Calculated properties

| crystal | space group | system | theory | remark | result | experiment |
|---|---|---|---|---|---|---|
| chalcopyrite CuBSe2 | I-42d, tetragonal | bismuth-on-copper substitution, 1/10 substitution | DFT (r2SCAN) | - | lattice constant a 5.439 Å; lattice constant c 9.467 Å; mean distance from the doped site to its 4 nearest neighbours 2.761 Å; change in volume per atom 3.583 % | - |
| MgYPd4SnPb | C2/m, monoclinic | - | SevenNet-0 (machine-learned potential) | - | formation energy -0.66 eV/atom | - |
| FeF2 | Pbcn | - | BEEF-vdW | not the ground state; doubtful: it includes the strain energy of another functional's geometry | formation energy -2.02 eV/atom | FeF2 (P42/mnm): formation enthalpy = -706 kJ/mol (298 K) |
| Mg2CdHg5Se2Te6 | P1 | - | DFT (r2SCAN) | - | volume 33.5 Å³/atom | - |
| MnFe2Pt | I4/mmm | - | DFT-PBEsol | not the ground state | volume 12.8 Å³/atom | - |
| BaCdS2O8 | P-1, triclinic | - | MACE-MPA-0 (machine-learned potential) | - | volume 14.3 Å³/atom | - |
| La2BiS | R-3m, rhombohedral | (11-20) slab, film thickness 10.9 Å | DFT-PBEsol | - | density of states within about 0.2 eV of the Fermi level 0.426 states/eV per atom | - |
| SrMg2Pt | R3m | (11-20) surface, 11.5 Å film | vdW-DF3-opt1 | doubtful | density of states within about 0.2 eV of the Fermi level 0.468 states/eV per atom | - |
| ordered Hg0.25Zn0.75S0.625Se0.375 | R3m, rhombohedral | chlorine-on-selenium substitution (site 1 of 3), 1/9 substitution | vdW-DF-C09 | doubtful: it includes the strain energy of another functional's geometry | substitution energy 0.66 eV | - |
| Ni3CuO | Pm-3m, cubic | - | DFT (r2SCAN) | - | density of states within about 0.4 eV of the Fermi level 1.008 states/eV per atom | - |
| SrIn8 | I4/mmm | neutral Sr interstitial, 27-atom cell, In-rich | DFT (LDA) | doubtful: it includes the strain energy of another functional's geometry | formation energy 0.36 eV | - |
| Ti2WRh | P4/mmm, tetragonal | (110) slab, film thickness 8.7 Å | hybrid DFT (HSE06) | doubtful: it includes the strain energy of another functional's geometry | surface energy 2.79 J/m2 | - |
| InAsO4 | Cmcm, orthorhombic | neutral vacancy on the indium sublattice, 36-atom cell, chemical potentials of the pure elements | DFT-PBEsol | - | formation energy 9.18 eV | - |
| ScAgSn2Se4 | P2/m, monoclinic | neutral tin-on-scandium antisite defect, 32-atom cell, chemical potentials of the pure elements | SevenNet-0 (machine-learned potential) | - | formation energy 2.65 eV | - |
| MgPd7Te2 | I4/mmm, tetragonal | - | DFT (r2SCAN) | - | lattice constant a 4.001 Å; lattice constant c 22.33 Å | - |
| Sc5As4Se | Immm | (010) surface, 5.4 Å film | hybrid DFT (HSE06) | doubtful: it includes the strain energy of another functional's geometry | surface energy 0.68 J/m2 | - |
| Ti5Ge3O | P6_3/mcm, hexagonal | - | hybrid DFT (HSE06) | - | density of states within about 0.4 eV of the Fermi level 0.373 states/eV per atom | - |
| Pd6Ag2B | Fm-3m, cubic | neutral vacancy on the silver sublattice, supercell of 36 atoms | DFT (r2SCAN) | doubtful | density of states within about 0.4 eV of the Fermi level 0.546 states/eV per atom | - |
| LiBaBi | P4/nmm, tetragonal | (100) slab, film thickness 14.9 Å | DFT (LDA) | - | electron affinity 2.32 eV | - |
| Cs2NbSeCl5 | I4mm, tetragonal | (100) slab, film thickness 7.3 Å | DFT-PBEsol | - | electron affinity 4.45 eV | - |
| Ta4Pt5Zn | P4/mmm, tetragonal | (101) slab, film thickness 11.1 Å | hybrid DFT (HSE06) | - | theoretical band gap 0.00 eV | - |
| Sc6Ru5Ag | Immm, orthorhombic | - | SevenNet-0 (machine-learned potential) | - | formation energy -0.56 eV/atom | - |
| Cd2HgS2Te | I-4m2, tetragonal | (100) slab, film thickness 6.5 Å | sX-LDA | - | electron affinity 4.42 eV | - |
| Ti2GaSi3 | Amm2, orthorhombic | (010) slab, film thickness 5.3 Å | DFT (r2SCAN) | - | mean distance to the nearest neighbour 2.535 Å; distance between the film's outermost nuclei 4.041 Å; shortest distance between two atoms 2.427 Å | - |
| ordered Cd0.8Zn0.2S0.2Se0.8 | R3m, rhombohedral | (11-20) slab, film thickness 4.2 Å | hybrid DFT (HSE06) | - | mean distance to the nearest neighbour 2.487 Å; distance between the film's outermost nuclei 2.680 Å; shortest distance between two atoms 2.382 Å | - |
| V12As3P | Fm-3 | - | DFT-PBEsol | - | density of states within about 0.4 eV of the Fermi level 0.788 states/eV per atom; energy of mixing from V3P and V3As in the Pm-3n structure 2.391 meV/atom | - |
| BaIrO3 | C2/c, monoclinic | - | DFT-PBEsol | - | lattice constant a 5.679 Å; lattice constant b 9.856 Å; lattice constant c 14.35 Å; β of the conventional cell 92.19 ° | a = 5.746, b = 9.929, c = 14.343 Å (6-layer polytype, polycrystal, powder X-ray diffraction, on the paper's own axes) |
| ZnIn6P5As2 | C2 | close pair | DFT (r2SCAN) | - | theoretical widest gap near the Fermi level 0.779 eV; theoretical gap between filled and empty levels 0.000 eV | - |
| Hf2MoPtSi2 | Pmn21 | (100) surface, 11.1 Å film | DFT (r2SCAN) | - | mean distance to the nearest neighbour 2.534 Å; distance between the film's outermost nuclei 9.587 Å; shortest distance between two atoms 2.351 Å | - |
| MoRu2Al | - | (110)-oriented slab, roughly 8 angstroms thick | hybrid DFT (HSE06) | - | theoretical band gap 0.00 eV | - |
| Ta5Pt | C2/m | (110) surface, 9.5 Å film | DFT-PBEsol | - | theoretical band gap 0.00 eV | - |
| Mg2Rh | I4/mmm, tetragonal | (110) slab, film thickness 8.9 Å | DFT-PBEsol | - | work function 4.07 eV | - |